Simulation summary

formula	space group	case	theory	remark	cell volume per atom [Å³/atom]	observed
Ba$_{2}$ScNbO$_{6}$	P4/mmm	67% unlike-species pairs, P4/mmm ordering	CHGNet 0.3.0 (machine-learned potential)	-	14.5	-
LaGaAl2O6	R3	-	MACE-MPA-0+D3(BJ) (machine-learned potential)	-	10.5	-
Ta$_{3}$SiC$_{4}$	P$\bar{4}$3m	-	PBE	-	13.3	-
MnPt	P4/mmm	+2% biaxial strain in the (001) plane	PBE	doubtful: the run may have ended in a false, metastable or unconverged electronic or spin state	15.1	unstrained MnPt (P4/mmm): volume 13.79 Å³/atom (diffraction)
ordered Ru$_{2}$Ge$_{0.5}$Si$_{0.5}$	P$\bar{6}$	-	PBE	-	14.1	-
Cr$_{2}$MoO$_{9}$	P4/mmm	pressurized to 2.5 GPa	AM05	-	12.2	-
cubic potassium hexabromorhenate	Fm$\bar{3}$m	-	PBE	not the ground state	33.5	volume 31.65 Å³/atom (diffraction)
SrPd$_{5}$	P6/mmm	-	LDA	-	17.6	volume 18.37 Å³/atom (diffraction)
NiO	R-3m	-	LDA	-	8.4	NiO (Fm-3m): volume 9.08 Å³/atom (diffraction)
ordered WGe$_{0.5}$Si$_{1.5}$	Pm	-3% uniaxial deformation along [001]	r2SCAN	-	13.5	-
ordered ZnSn$_{0.5}$Si$_{0.5}$O$_{3}$	R3	-	MACE-MPA-0 (machine-learned potential)	-	10.6	-
Nb$_{2}$ZrRe	P2/m	-	MACE-MPA-0 (machine-learned potential)	-	18.1	-
rutile tin dioxide	P4$_{2}$/mnm	-2% uniaxial deformation along [001]	PBEsol	-	12.1	unstrained SnO2 (P42/mnm): volume 11.92 Å³/atom (diffraction)
ordered InP$_{0.5}$As$_{0.25}$Sb$_{0.25}$	P$\bar{4}$m2	pressurized to 4 GPa	GFN1-xTB (tight binding)	-	27.0	-
Sr2ZrSnO6	I4/m	-	rigid-ion Morse (force field)	-	13.7	-
CuZn	P4/mmm	-	LDA	-	12.0	CuZn (Pm-3m): volume 12.77 Å³/atom (diffraction)
Cs$_{2}$AuAsI$_{6}$	P4/mmm	33% unlike-species pairs, P4/mmm ordering	PBEsol	-	37.9	-
WHfS3Te	P3m1	-	PBE+D3(BJ)	-	20.9	-
Ga2AlBP4	Pm	-3% biaxial strain in the (001) plane	RPBE+D3	-	17.6	-
ZrMoSe5	I4mm	-	PBE	-	41.8	-
CoNiGeSi	Pmm2	-3% biaxial strain in the (100) plane	rev-vdW-DF2	doubtful: it relaxed to a cell whose proportions differ from the given one's by over 8%	12.1	-
W$_{2}$Mo$_{2}$BP	P2$_{1}$	+1.5% uniaxial deformation along [100]	r2SCAN	-	14.1	-
SrBaZr2O6	Pmm2	-	rigid-ion Morse (force field)	doubtful	14.6	-
ordered Rb$_{0.5}$K$_{0.5}$SbO$_{3}$	P4/mmm	-	PBE	-	14.0	-
SrPbSn$_{2}$O$_{6}$	Pmm2	-	PBE	-	14.0	-
BiRuO$_{3}$	R3c	-	PBEsol	-	11.8	-
AuIn$_{2}$	Fm$\bar{3}$m	biaxial ε$_{∥}$ = +1%, (001) plane	PBE	-	25.2	unstrained AuIn2 (Fm-3m): volume 22.91 Å³/atom (diffraction)
alpha-titanium	-	-	PBEsol	-	16.7	volume 17.64 Å³/atom (diffraction)
Ge3SiO8	Cmmm	+1% biaxial strain in the (100) plane	PBE	-	9.5	-
ordered Sn$_{0.5}$Ge$_{0.5}$Se$_{0.25}$Te$_{0.75}$	Pm	biaxial ε$_{∥}$ = -0.5%, (001) plane	r²SCAN+rVV10	-	28.9	-
ZrTa$_{2}$C$_{3}$	P$\bar{3}$m1	+1.6% uniaxial deformation along [0001]	PET-OMAD-S (machine-learned potential)	-	11.5	-
ordered Ga$_{1.5}$Al$_{0.5}$NAs	Cmm2	biaxial ε$_{∥}$ = +1%, (001) plane	MACE-MPA-0 (machine-learned potential)	doubtful: it relaxed to a cell whose proportions differ from the given one's by over 8%	16.8	-